dicobalt nitride [Pnnm] by r2SCAN => formation energy from the elements 0.19 eV per atom
Ca2TeO5 [C2/c] by r2SCAN => formation energy from the elements -2.37 eV per atom
lanthanum rhodium boride (La2Rh6B) [Fm-3m] by r2SCAN => formation energy from the elements -0.62 eV per atom
NiAsO3 [P1] by r2SCAN+U => formation energy from the elements -1.34 eV per atom
zinc telluride by r2SCAN+rVV10 => formation energy from the elements -0.53 eV per atom [measured: formation enthalpy -119 kJ/mol (at 298 K)]
sodium yttrium bromide [P2_1/c] by r2SCAN+rVV10 => formation energy from the elements -1.93 eV per atom
NiRh2O4 [I41/amd] by r2SCAN => formation energy from the elements -0.93 eV per atom
HfTa3Ga2 intermetallic [Fmm2] by r2SCAN => formation energy from the elements -0.36 eV per atom
iron cobalt germanide (Fe2Co2Ge) [R-3m] by r2SCAN => formation energy from the elements -0.17 eV per atom
BaHg8 intermetallic [C2/m] by r2SCAN => formation energy from the elements -0.20 eV per atom
potassium barium bismuth oxide (KBaBiO4) [P4/nmm] by r2SCAN => formation energy from the elements -1.82 eV per atom
Li3Rh2Sn3 intermetallic [R3m] by r2SCAN => formation energy from the elements -0.48 eV per atom
BaAl2Te4 [P4/nbm] by r2SCAN => formation energy from the elements -1.08 eV per atom
cubic perovskite lead(II) titanate by r2SCAN => formation energy from the elements -2.51 eV per atom [measured: PbTiO3 (tetragonal, P4mm): formation enthalpy -1145.2 kJ/mol, or -2.3738 eV/atom (298 K)]
Ta7Fe6 [R-3m] by r2SCAN => formation energy from the elements -0.09 eV per atom
Li2ZrTeO6 [R3] by HSE06 => formation energy from the elements -2.17 eV per atom
MnIr3 intermetallic [Pm-3m] by r2SCAN => formation energy from the elements -0.22 eV per atom
Gd2Rh2Hg intermetallic [P4/mbm] by r2SCAN+rVV10 => formation energy from the elements -0.71 eV per atom
FeVSbO6 [P4_2nm] by r2SCAN+U => formation energy from the elements -1.96 eV per atom
Mg7Al22O40 [Cm] by r2SCAN => formation energy from the elements -3.23 eV per atom
potassium strontium fluoride (K2SrF4) [I-42d] by r2SCAN => formation energy from the elements -3.46 eV per atom
KGe2V3O9 [P6_3/mmc] by r2SCAN+U => formation energy from the elements -2.28 eV per atom
Cs2SiP2 [Ibam] by r2SCAN => formation energy from the elements -0.62 eV per atom
aluminum molybdenum oxide (AlMo2O6) [P4_2/mnm], no spin by r2SCAN => formation energy from the elements -2.42 eV per atom